Simulation summary

* scandium gallium nitride Sc2GaN3 in Immm, at 10 GPa: GGA-PBE average volume per atom 10.5 Å3/atom
* manganese iridium nickel nitride Mn6IrNiN2 in P4/mmm, at 10 GPa: GGA-PBEsol average volume per atom 9.8 Å3/atom
* HfSSe in P3m1: PBE+D3(BJ) average volume per atom 23.0 Å3/atom
* intermetallic IrCuAl2 in P4mm: PET-OMat-S (machine-learned potential) average volume per atom 14.1 Å3/atom
* cubic double perovskite Sr2MnMoO6 in Fm-3m: SevenNet-l3i5 (machine-learned potential) average volume per atom 13.4 Å3/atom [experimental value: Sr2MnMoO6 (P21/c): volume 12.81 Å³/atom (diffraction)]
* platinum palladium nickel germanide PtPd2NiGe4 in Pm, -1.5% uniaxial strain along [100]: GGA-PBE average volume per atom 15.9 Å3/atom
* Au3In2Ag in C2/m: PET-OMat-S (machine-learned potential) average volume per atom 20.1 Å3/atom
* ordered Sn0.4375Si0.5625 in P3m1: GGA-PBE average volume per atom 26.3 Å3/atom
* magnesium cadmium zinc oxide MgCdZnO3 in P3m1: r²SCAN average volume per atom 13.2 Å3/atom
* beta-lithium orthovanadate: RPBE average volume per atom 11.6 Å3/atom [experimental value: volume 10.65 Å³/atom (diffraction)]
* ordered Ba0.75Sr0.25VO3 in Pmmm: PBE+U average volume per atom 12.5 Å3/atom
* B11 ZrAg in P4/nmm: DFT-LDA average volume per atom 18.9 Å3/atom [experimental value: volume 19.85 Å³/atom (diffraction)]